Computed values

Crystal & Symmetry & Case & Method & Remark & Result & experimental value \\
\hline
TaReSe3Te & P3m1 & at 6 GPa & DFT-LDA & doubtful & largest on-site spin moment 0.000 μB & - \\
Mn3SbF12 & Im-3m & - & r²SCAN & - & largest on-site spin moment 4.370 μB & - \\
VSe2 & - & sheet & GGA-PBEsol & - & largest on-site spin moment 0.860 μB & - \\
Bi2FeAlO6 & R3 & +2% (0001) biaxial strain & GGA-PBEsol & not the ground state & largest on-site spin moment 3.915 μB; ⟨σ∥⟩ (tension positive) 6.571 GPa & - \\
CoZnFe4O8 & F-43m & - & PBE+U & - & largest on-site spin moment 4.300 μB & - \\
Mn4CoGe3 & P-31m & - & GGA-PBE & - & largest on-site spin moment 3.050 μB & - \\
NiBr2 & P-3m1 & under an applied pressure of 3 GPa & r²SCAN & - & largest on-site spin moment 1.536 μB & NiBr2 (CdCl2 type, R-3m) at ambient pressure: ordered moment 2 μB (for Ni) \\
VSnS4 & P3m1 & -2.25% (0001) biaxial strain & HSE & - & largest on-site spin moment 1.335 μB & - \\
NiPS3 & C2/m & - & rev-vdW-DF2 & - & largest on-site spin moment 1.037 μB & ordered moment 1.05 μB (monoclinic layered honeycomb, for Ni, quoted from earlier experiment) \\
NiI3O9 & P3 & - & PBE+U & - & largest on-site spin moment 2.150 μB & - \\
Cs2Cu2Cl3Br3 & Cm & +1.6% [010] uniaxial strain & DFT-LDA & - & largest on-site spin moment 0.000 μB & - \\
Na5FeGe2O8 & C2 & - & PBE+U & - & largest on-site spin moment 4.220 μB & - \\
CaFe2Ge2O8 & P-3 & - & r²SCAN & - & largest on-site spin moment 4.040 μB & - \\
Ba2SrMn2O6 & I4/mmm & - & PBE+U & - & largest on-site spin moment 3.910 μB & - \\
Li2V3NbO8 & Cc & - & r²SCAN & - & largest on-site spin moment 1.800 μB & - \\
Ce2NbVO8 & I-4 & - & GGA-PBEsol & - & largest on-site spin moment 0.668 μB & - \\
V2In3MnO9 & Ama2 & - & r²SCAN & - & largest on-site spin moment 4.410 μB & - \\
CsKMnF5 & C2/m & - & PBE+U & - & largest on-site spin moment 3.840 μB & - \\
Ta3V3Ga5 & P6_3/mmc & - & GGA-PBE & - & largest on-site spin moment 0.000 μB & - \\
CdFeTe2 & P-4m2 & - & GGA-PBE & - & largest on-site spin moment 3.023 μB & - \\
Na2NiO2 & P-3m1 & - & GGA-PBE & - & largest on-site spin moment 1.039 μB & - \\
AgCoFeF6 & P42nm & - & r²SCAN & - & largest on-site spin moment 4.240 μB & - \\
KCr4V3O12 & R-3 & - & PBE+U & - & largest on-site spin moment 3.110 μB & - \\
CaMn5O8 & C2 & - & PBE+U & - & largest on-site spin moment 4.570 μB & - \\